Computed values

LDA predicts that monoclinic ordered Ta0.5Nb0.5N [Cm, no. 8] (+1.2% axial strain in the [001] direction) has a DOS within ~0.4 eV of EF of 0.131 states/eV per atom, an E(ε) − E(0) of 2.108 meV/atom and a uniaxial stress (tension positive) of 5.270 GPa.
rSCAN predicts that GeSi2N4 [P21/m] has a theoretical Eg of 4.27 eV.
r2SCAN gives LiMg2Hg [Fm-3m] a DOS within ~0.2 eV of EF of 0.240 states/eV per atom and a ⟨vF⟩ of 11.65 10⁵ m/s.
PBEsol gives CrMn2Ni3P3 [Amm2] (-3% biaxial strain in the (010) plane) a magnetic moment of 0.74 μB/atom.
WC predicts that GaAl3N4 [P3m1] (-1.6% uniaxial strain along [0001]) has a theoretical direct gap Eg,dir of 3.367 eV. In experiments on GaAl3N4 (alloy, P63mc), the band gap is 5.2 eV (film, doped, 295 K, photoluminescence).
WC gives orthorhombic Pb2HfSnO6 [Amm2, no. 38] (remark: doubtful: it includes the strain energy of another functional's geometry) an E_form of -2.03 eV atom⁻¹.
r2SCAN gives perovskite CaPdH3 [Pm-3m, no. 221] an E_form of -0.58 eV atom⁻¹.
PW91 predicts that a two-dimensional crystal of boron nitride has an E_vac − E_CBM of 1.17 eV.